DFT results

Task: estimate the PBEsol result for the (100) surface of Co2Al3 (C2/m) (14.8 Å film) (remark: doubtful: the cells may differ in a second way, such as a distortion that only some of them made, so their differences needn't come from the stated change).
Answer: work function 3.9 eV

Task: estimate the PBE result for a neutral Nb-site vacancy (V_Nb) in a sheet of NbWS4 (supercell of 36 atoms).
Answer: work function 5.9 eV

Q: What does r2SCAN give for a (010) film of PdNiGeSi (about 12 Å thick (on the ordered crystal's own axes), with V for the outermost Ge)?
A: The work function is 3.9 eV.

Q: What does optB86b-vdW give for a (111) thin film of tungsten (approx. thickness 7 Å, Au instead of the outermost W)?
A: The work function is 5.0 eV.

Q: What does WC give for the (1 1 0) surface of CrCo2Al (Fm-3m) (t_film = 4.0 Å)?
A: The work function is 4.8 eV.

Q: What does PBE give for the (1 1 0) surface of TiPtSi (F-43m) (t_film = 6.3 Å)?
A: The work function is 4.2 eV.

Q: What does PBE give for the (1 1 0) surface of LuAu2In (Fm-3m) (t_film = 7.4 Å)?
A: The work function is 4.1 eV.

Q: What does PBE give for the (0 1 0) surface of HfZrMo2C4 (C2/m) (t_film = 4.7 Å)?
A: The work function is 3.9 eV.

In experiments on NbSe2 (P63/mmc), the work function is 5.9 eV.
Task: estimate the PBEsol result for a sheet of 4H-NbSe2 (P-6m2) (2 layers).
Answer: work function 5.6 eV

Task: estimate the LDA result for a sheet of Hf2SSe2Te (Cm) (1 layer).
Answer: work function 5.1 eV

Task: estimate the PBEsol result for the (11-20) surface of MgReN2 (P63/mmc) (t_film = 5.8 Å).
Answer: work function 4.3 eV

Q: What does LDA give for the (1 1 0) surface of Fe2NiNO (I4mm) (t_film = 7.9 Å)?
A: The work function is 4.7 eV.